DFT results

cubic ZnCuRh$_{4}$O$_{8}$ in F$\bar{4}$3m, (111) in-plane biaxial strain of -3.6%
functional: PBE+U
cell volume per atom: 10.9 Å³/atom

cubic WMn$_{2}$Al in Fm$\bar{3}$m
functional: PBEsol
cell volume per atom: 12.4 Å³/atom

AuCu3-type ThSn3 in Pm-3m, -2% biaxial strain in the (001) plane
functional: rSCAN
cell volume per atom: 26.4 Å³/atom
observed: unstrained ThSn3 (Pm-3m): volume 26.31 Å³/atom (diffraction)

antiferrodistortive STO, (001) in-plane biaxial strain of -1.5%
functional: rigid-ion Morse (force field)
remark: doubtful
cell volume per atom: 11.9 Å³/atom
observed: unstrained SrTiO3 (I4/mcm): volume 11.84 Å³/atom (diffraction)

cubic LiAg$_{3}$ in Pm$\bar{3}$m
functional: PBEsol+D3(BJ)
cell volume per atom: 15.2 Å³/atom

rutile-type iridium oxide
functional: MACE-MPA-0 (machine-learned potential)
cell volume per atom: 11.1 Å³/atom
observed: volume 10.68 Å³/atom (diffraction)

LiOH in R3m
functional: r2SCAN
cell volume per atom: 7.6 Å³/atom
observed: LiOH (P4/nmm): volume 9.08 Å³/atom (diffraction)

tetragonal ordered RbMg$_{0.5}$Zn$_{0.5}$F$_{3}$ in P4/mmm
functional: PBEsol
cell volume per atom: 13.6 Å³/atom

tetragonal Fe$_{9}$PtPd$_{2}$ in P4/mmm
functional: PBEsol
cell volume per atom: 12.5 Å³/atom

orthorhombic IrAgCuIn in Pmmm, (001) in-plane biaxial strain of -2.25%
functional: PET-MAD-S 1.6 (machine-learned potential)
cell volume per atom: 15.2 Å³/atom

monoclinic NbWS$_{2}$Se$_{2}$ in Pm
functional: GFN1-xTB (tight binding)
cell volume per atom: 17.5 Å³/atom

cubic IrCoAl$_{2}$ in Fm$\bar{3}$m
functional: SevenNet-0 (machine-learned potential)
cell volume per atom: 12.9 Å³/atom

trigonal ordered TiS$_{1.5}$Se$_{0.5}$ in P3m1
functional: PBE+D3(BJ)
cell volume per atom: 18.6 Å³/atom

trigonal ordered Ga$_{0.625}$Al$_{0.375}$Sb$_{0.375}$As$_{0.625}$ in P3m1
functional: PET-OMAD-S (machine-learned potential)
cell volume per atom: 24.9 Å³/atom

triclinic SrFe$_{2}$P$_{4}$O$_{14}$ in P$\bar{1}$, (001) in-plane biaxial strain of -1.5%
functional: MACE-MPA-0 (machine-learned potential)
remark: not the ground state
cell volume per atom: 12.7 Å³/atom
observed: unstrained SrFe2P4O14 (P-1): volume 12.15 Å³/atom (298 K, diffraction)

trigonal GaAl$_{2}$P$_{3}$ in P3m1
functional: PBEsol+D3(BJ)
cell volume per atom: 20.1 Å³/atom